Zr<sub>5</sub>Ti<sub>3</sub>Pd<sub>2</sub>Au<sub>2</sub> in Imm2 / r2SCAN+SOC / average volume per atom: 19.1 Å3/atom
CdIn<sub>4</sub>As<sub>4</sub>Se in R3m / PET-OMAD-S (machine-learned potential) / average volume per atom: 28.3 Å3/atom
Ga<sub>4</sub>AlSb<sub>5</sub> in I-4 / GGA-PBEsol / average volume per atom: 28.7 Å3/atom
Cu<sub>4</sub>ICl<sub>3</sub> in P-43m / SevenNet-0 (machine-learned potential) / average volume per atom: 21.7 Å3/atom
In<sub>5</sub>P<sub>2</sub>As<sub>3</sub> in C2 / PET-MAD-S 1.6 (machine-learned potential) / average volume per atom: 27.3 Å3/atom
Nb3Cu2Al4 in C2/m / r2SCAN meta-GGA / average volume per atom: 15.3 Å3/atom
Rb2YScS4 in P-3m1 / PET-OMat-S (machine-learned potential) / average volume per atom: 26.2 Å3/atom
Zr<sub>2</sub>TiMoSe<sub>8</sub> in C2/m / r2SCAN+rVV10 / average volume per atom: 23.1 Å3/atom
Rb<sub>3</sub>CrF<sub>6</sub> in Fm-3m / HSE06 hybrid DFT / average volume per atom: 18.8 Å3/atom
La<sub>4</sub>H<sub>3</sub>F<sub>9</sub> in Cm / PET-MAD-S 1.6 (machine-learned potential) / average volume per atom: 13.5 Å3/atom
LuSc<sub>3</sub>C<sub>3</sub> in Cc / GGA-PBEsol / average volume per atom: 13.5 Å3/atom
Li<sub>2</sub>SOH<sub>2</sub> in Pmn2<sub>1</sub> / HSE06 hybrid DFT / average volume per atom: 11.1 Å3/atom
RhGa4 in P-421c / r2SCAN meta-GGA / average volume per atom: 16.1 Å3/atom
KTaO<sub>3</sub> in R-3 / PET-OMAD-S+D3(BJ) (machine-learned potential) / average volume per atom: 14.6 Å3/atom [experiment: KTaO3 (Pm-3m): volume 12.69 Å³/atom (298 K, diffraction)]
BaSr2FeSn2O9 in P-3m1 / HISS / average volume per atom: 12.8 Å3/atom
Ba<sub>3</sub>SeTe<sub>2</sub> in P-3m1 / r2SCAN meta-GGA / average volume per atom: 41.5 Å3/atom
ScAl<sub>3</sub>N<sub>4</sub> in P-43m / r2SCAN0 / average volume per atom: 11.2 Å3/atom
Pb<sub>4</sub>SSe<sub>3</sub> in P4/mmm / GFN1-xTB (tight binding) / average volume per atom: 25.3 Å3/atom
NaTaN<sub>2</sub> in I-42d / PET-MAD-S 1.6 (machine-learned potential) / average volume per atom: 15.8 Å3/atom
V<sub>5</sub>MnFe<sub>4</sub> in P4/mmm / SevenNet-0 (machine-learned potential) / average volume per atom: 11.9 Å3/atom
PdPtSi in P4/nmm / MACE-MPA-0 (machine-learned potential) / average volume per atom: 15.3 Å3/atom
RhPd in P3m1 / GGA-PBEsol / average volume per atom: 14.0 Å3/atom
Mn<sub>3</sub>Ga in Pm-3m / PET-OMat-S (machine-learned potential) / average volume per atom: 12.1 Å3/atom
ZrMoN<sub>2</sub> in P31m / PET-OMat-S+D3(BJ) (machine-learned potential) / average volume per atom: 11.5 Å3/atom
PdNi<sub>7</sub> in R-3m / MEAM (force field) / average volume per atom: 11.6 Å3/atom
FeCoNi6 in Fm-3m / MACE-MPA-0 (machine-learned potential) / average volume per atom: 11.1 Å3/atom
MgHgBeS3 in P3m1 / r2SCAN meta-GGA / average volume per atom: 20.9 Å3/atom
BaSnO<sub>3</sub> in R-3c / MS-B86bl / average volume per atom: 14.5 Å3/atom [experiment: BaSnO3 (Pm-3m): volume 13.87 Å³/atom (diffraction)]
Ag<sub>2</sub>ClF<sub>2</sub> in Fddd / r2SCAN+D3(BJ)-ATM / average volume per atom: 16.6 Å3/atom
Y5ScCu4 in P4/mmm / GGA-PBEsol / average volume per atom: 21.6 Å3/atom
MgYPd<sub>5</sub>AsP in P4mm / LAK / average volume per atom: 17.2 Å3/atom
Zr<sub>4</sub>Ru in P-1 / HSE06 hybrid DFT / average volume per atom: 20.7 Å3/atom